InN by GFN1-xTB (tight binding) (remark: without LO-TO splitting) -> top optical phonon 432 cm⁻¹ [experiment: InN (F-43m): highest zone-centre phonon 457 cm⁻¹ (film, Raman scattering)]
TiSi2C3 in I-4m2, No. 119, -1% biaxial strain in the (001) plane by DFT-PBE (remark: doubtful) -> mean electronic relative permittivity 10.81
H2O in P4_2nm, No. 102 by DFT (LDA) -> energy relative to the C2221 structure 28.41 meV/atom
SrAl2HfO6 in R32, No. 155 by DFT-r2SCAN (remark: without LO-TO splitting) -> top optical phonon 799 cm⁻¹
ordered W0.5Mo0.5Te2, 2D form by HSE06@PBE -> computed band gap 1.55 eV
HfVO4 in I41md by DFT-PBE -> energy of formation -2.82 eV per atom
CsCl-type AlRh by PET-OMat-S (machine-learned potential) -> longitudinal speed of sound in a polycrystal 6.260 km/s, transverse speed of sound in a polycrystal 3.404 km/s, elastic Debye temperature 474.7 K
InP, +2% uniaxial strain along [111], other dimensions held by DFT-PBEsol -> hole mass (harmonic mean over directions) 0.091 m_e, energy relative to the unstrained cell 3.812 meV/atom, uniaxial stress, positive in tension 2.409 GPa [experiment: unstrained InP (F-43m): hole mass 0.4 m_e (averaged)]
ordered BaZr0.5Ti0.5O3 in P4/mmm, No. 123 by rigid-ion Morse (force field) -> volume 13.9 Å³ per atom
ordered Hf0.25Zr0.75O2 in Pmmm, No. 47, at 6 GPa by PBE0 -> computed band gap 5.83 eV
CSi7 in R3 by PET-OMAD-S (machine-learned potential) -> volume 15.5 Å³ per atom
Hf2ZrSi3N8 in P1, No. 1, +2% biaxial strain in the (010) plane by optB88-vdW -> mean electron mass 1.07 electron masses